[r²SCAN] Ga2HfNb2Zr [P4/mmm, no. 123]: lattice parameter a = 3.844 angstrom, unit-cell parameter c = 15.12 angstrom, volumetric mass density = 8.847 g/cm3, mean nearest-neighbour distance = 2.768 angstrom
[GGA-PBEsol] Cd2Ga3VZn [C2/m, no. 12]: lattice parameter a = 9.199 angstrom, lattice parameter b = 5.508 angstrom, unit-cell parameter c = 5.691 angstrom, volumetric mass density = 7.521 g/cm3, mean nearest-neighbour distance = 2.680 angstrom, ∠(a, c) of the conventional cell = 122.6 deg
[r²SCAN] Hf2O8TiZr [P-42m, no. 111]: lattice parameter a = 5.039 angstrom, unit-cell parameter c = 5.062 angstrom, volumetric mass density = 8.063 g/cm3, mean nearest-neighbour distance = 1.992 angstrom
[r²SCAN] Sc4Co [I4/m]: lattice parameter a = 8.052 angstrom, unit-cell parameter c = 3.234 angstrom, volumetric mass density = 3.782 g/cm3, mean nearest-neighbour distance = 2.696 angstrom
[GGA-PBEsol] CrGeTa [P-62m, no. 189]: lattice parameter a = 6.694 angstrom, unit-cell parameter c = 3.301 angstrom, volumetric mass density = 11.88 g/cm3, mean nearest-neighbour distance = 2.497 angstrom
[GGA-PBEsol] CrHgO2 [R-3m, no. 166], ↑↑ spin arrangement: lattice parameter a = 2.903 angstrom, unit-cell parameter c = 21.77 angstrom, volumetric mass density = 8.921 g/cm3, mean nearest-neighbour distance = 2.116 angstrom
[HSE] Cd2Pb3SnTe6 [P3m1, no. 156]: lattice parameter a = 4.492 angstrom, unit-cell parameter c = 21.86 angstrom, volumetric mass density = 7.524 g/cm3, mean nearest-neighbour distance = 3.134 angstrom
[r²SCAN] B1 CTa, -2.4% (111) biaxial strain: lattice parameter a = 4.416 angstrom, volumetric mass density = 14.90 g/cm3, mean nearest-neighbour distance = 2.208 angstrom, shortest center-to-vertex distance in the Ta coordination polyhedron = 2.208 angstrom, largest Ta–ligand distance in the first coordination shell = 2.208 angstrom, εzz (z normal to the (111) plane) = 1.682 %; vs lab value: unstrained CTa (face-centred cubic, Fm-3m): density = 14.3 g/cm³; unstrained CTa (rock salt, Fm-3m): a = 4.456 Å (300 K, powder XRD)
[HSE] AgCs2F6Rh [Fm-3m, no. 225]: lattice parameter a = 8.940 angstrom, volumetric mass density = 5.490 g/cm3, mean nearest-neighbour distance = 2.277 angstrom
[r²SCAN] Cd4Zn4Se7Te [P3m1]: lattice parameter a = 4.189 angstrom, unit-cell parameter c = 27.85 angstrom, volumetric mass density = 5.458 g/cm3, mean nearest-neighbour distance = 2.536 angstrom
[r2SCAN+rVV10] Ge2SbScTe5 [P3m1, no. 156], 2 GPa: lattice parameter a = 4.152 angstrom, unit-cell parameter c = 16.81 angstrom, volumetric mass density = 6.286 g/cm3, mean nearest-neighbour distance = 2.894 angstrom, shortest center-to-vertex distance in the Sb coordination polyhedron = 2.935 angstrom, largest Sb–ligand distance in the first coordination shell = 3.211 angstrom
[PBE+U] Co6Ga2Gd3 [Im-3m, no. 229]: lattice parameter a = 8.942 angstrom
[GGA-PBEsol] CaCuFeGe2 [I-4m2, no. 119] (remark: not the ground state): lattice parameter a = 4.055 angstrom, unit-cell parameter c = 10.24 angstrom, volumetric mass density = 6.012 g/cm3, mean nearest-neighbour distance = 2.543 angstrom, shortest center-to-vertex distance in the Ca coordination polyhedron = 3.143 angstrom, largest Ca–ligand distance in the first coordination shell = 3.265 angstrom
[HSE] AlGaInSb3 [Cm, no. 8], +1.5% strain applied along the [001] axis: lattice parameter a = 14.71 angstrom, lattice parameter b = 4.420 angstrom, unit-cell parameter c = 6.381 angstrom, volumetric mass density = 5.124 g/cm3, mean nearest-neighbour distance = 2.693 angstrom, shortest center-to-vertex distance in the Sb coordination polyhedron = 2.663 angstrom
[rev-vdW-DF2] ClLiO2 [P42/ncm, no. 138]: lattice parameter a = 4.722 angstrom, unit-cell parameter c = 10.06 angstrom, volumetric mass density = 2.203 g/cm3, mean nearest-neighbour distance = 1.690 angstrom; vs lab value: a = 4.722, c = 10.298 Å (293 K, diffraction)
[r²SCAN] AlIn3P3Sb [Pm, no. 6]: lattice parameter a = 7.287 angstrom, lattice parameter b = 4.200 angstrom, unit-cell parameter c = 7.335 angstrom, volumetric mass density = 4.594 g/cm3, mean nearest-neighbour distance = 2.510 angstrom, ∠(a, c) of the conventional cell = 109.3 deg